Task: estimate the PET-OMat-S (machine-learned potential) result for Nb3Pd4Si4 in No. 71.
Answer: shear modulus (Hill average) 63.97 GPa, Young's modulus (Hill average) 171.0 GPa, Poisson's ratio (Hill average) 0.337, longitudinal speed of sound in a polycrystal 5.721 km/s, transverse speed of sound in a polycrystal 2.838 km/s and elastic Debye temperature 380.1 K

Task: estimate the SevenNet-0 (machine-learned potential) result for zirconium silicate in No. 141 (+2% isotropic strain within the (110) plane).
Answer: volume 11.5 Å³/atom
In experiments on unstrained ZrSiO4 (I41/amd), the volume is 10.95 Å³/atom (diffraction).

Q: What does DFT-r2SCAN give for inverse perovskite Ti3InN (+2% isotropic strain within the (001) plane)?
A: The energy relative to the unstrained cell is -0.590 meV/atom and the mean in-plane stress, positive in tension is 1.638 GPa.

Q: What does DFT-r2SCAN give for YInCu2O2Se2 in No. 99?
A: The density is 6.627 g/cm³, the mean distance to the nearest neighbour is 2.348 Å, the lattice constant a is 3.859 Å, the lattice constant c is 8.761 Å and the mean distance from the In site to its 4 nearest neighbours is 2.192 Å.

Q: What does HSEsol give for UAuSb2 in No. 129 (+1% isotropic strain within the (001) plane)?
A: The net moment is 0.00 μB/atom.
In the lab, unstrained UAuSb2 (P4/nmm) shows a saturation moment per atom of 0.2 μB (1.9 K, spontaneous magnetization).

Q: What does r2SCAN+rVV10 give for SrMgS2O8 in No. 148 (remark: doubtful)?
A: The hole mass (harmonic mean over directions) is 3.078 m_e.

Q: What does r2SCAN+rVV10 give for Zr6C2O in No. 136?
A: The volume is 16.6 Å³/atom.

Q: What does DFT-HSE06 give for NbAu3 in No. 59?
A: The energy of formation is -0.05 eV/atom.